First-principles data

## hexagonal molybdenum phosphide
GGA-PBEsol results
bulk modulus B: 238 GPa
measured: bulk modulus = 213 GPa (WC-type hexagonal, powder, 300 K, high-pressure synchrotron XRD)

## monoclinic SnSr2I6 (C2/m)
HSE06+D3(BJ) results
bulk modulus B: 16 GPa

## tetragonal AlGa2Ti (I4/mmm)
GGA-PBEsol results
bulk modulus B: 112 GPa

## rhombohedral InHf2O (R3m)
GGA-PBEsol results
bulk modulus B: 141 GPa

## cubic Fe4SiGe3 (Im-3m)
vdW-DF2 results
bulk modulus B: 147 GPa

## tetragonal Mg2LaBa (P4/mmm)
r2SCAN meta-GGA results
bulk modulus B: 25 GPa

## monoclinic AlGa2B2P5 (Cm)
GGA-PBEsol results
bulk modulus B: 106 GPa

## tetragonal Mg3Ir2Rh (P4/mmm)
GGA-PBEsol results
bulk modulus B: 146 GPa